{"compound": "zinc-blende CdTe", "system": "under biaxial strain of -2% in the (001) plane", "method": "LAK", "volume per atom [Å^3/atom]": 37.0, "lab value": "unstrained CdTe (F-43m): volume 34.01 Å³/atom (diffraction)"}
{"compound": "TaMo3", "space_group": "Cmmm", "method": "DFT-PBEsol", "volume per atom [Å^3/atom]": 15.8}
{"compound": "rock-salt NaCl", "space_group": "Fm-3m, no. 225", "method": "PET-OMat-S (machine-learned potential)", "volume per atom [Å^3/atom]": 23.1, "lab value": "volume 22.19 Å³/atom (diffraction)"}
{"compound": "face-centered cubic Al", "system": "under biaxial strain of +0.75% in the (001) plane", "method": "EAM (force field)", "volume per atom [Å^3/atom]": 16.7, "lab value": "unstrained Al (Fm-3m): volume 16.60 Å³/atom (diffraction)"}
{"compound": "fluorite-type CoSi2", "space_group": "Fm-3m, no. 225", "method": "DFT-PBEsol", "volume per atom [Å^3/atom]": 12.5, "lab value": "volume 12.87 Å³/atom (diffraction)"}
{"compound": "NbWSi4", "space_group": "Cmmm", "method": "DFT-PBEsol", "volume per atom [Å^3/atom]": 13.9}
{"compound": "HgZnTe2", "space_group": "P-4m2", "method": "DFT-PBEsol", "volume per atom [Å^3/atom]": 31.2}
{"compound": "Al3P2N", "space_group": "P3m1, no. 156", "method": "PET-OMAD-S (machine-learned potential)", "volume per atom [Å^3/atom]": 16.8}